Crystal & Space group & System & Method & Net magnetic moment [μB/atom] & experiment \\
\hline
Co$_{2}$Ir$_{2}$Rh & P4/n & (2,2) superlattice & DFT (PBEsol) & 0.6 & - \\
MnCoZn$_{2}$ & P4/mmm & - & HSEsol & 1.4 & - \\
Hf$_{2}$Zr$_{2}$MnFe$_{3}$ & P4mm & (2,2) superlattice & DFT (PBEsol) & 0.0 & - \\
Fe$_{2}$Co$_{4}$ZnSi & P4/nmm & (2,2) superlattice & r2SCAN meta-GGA & 1.3 & - \\
CoNi & P4/nmm & 2 + 2 superlattice & PBEsol+SOC & 1.1 & CoNi (alloy, Fm-3m): saturation moment per atom 1.235 μB (magnetic induction) \\
PdNi$_{2}$ & P$\bar{3}$m1 & - & DFT (PBEsol) & 0.6 & - \\
NaCuMnSe$_{2}$ & P3m1 & - & DFT (PBEsol) & 1.0 & - \\
NdCo2Cd & Pmma, orthorhombic & - & r2SCAN meta-GGA & 1.5 & - \\
MnFeAl$_{4}$ & P4/mmm & - & DFT-LDA & 0.1 & - \\
PuRh$_{3}$B$_{2}$ & P6/mmm & - & HISS & 1.0 & - \\
Ta4MoWFe2 & P4/mmm & 1 + 1 superlattice & DFT-LDA & 0.1 & - \\
UAsS & P4/nmm & - & DFT-LDA & 0.7 & saturation moment per atom 0.39 μB (4.2 K, spontaneous moment from easy-axis magnetisation) \\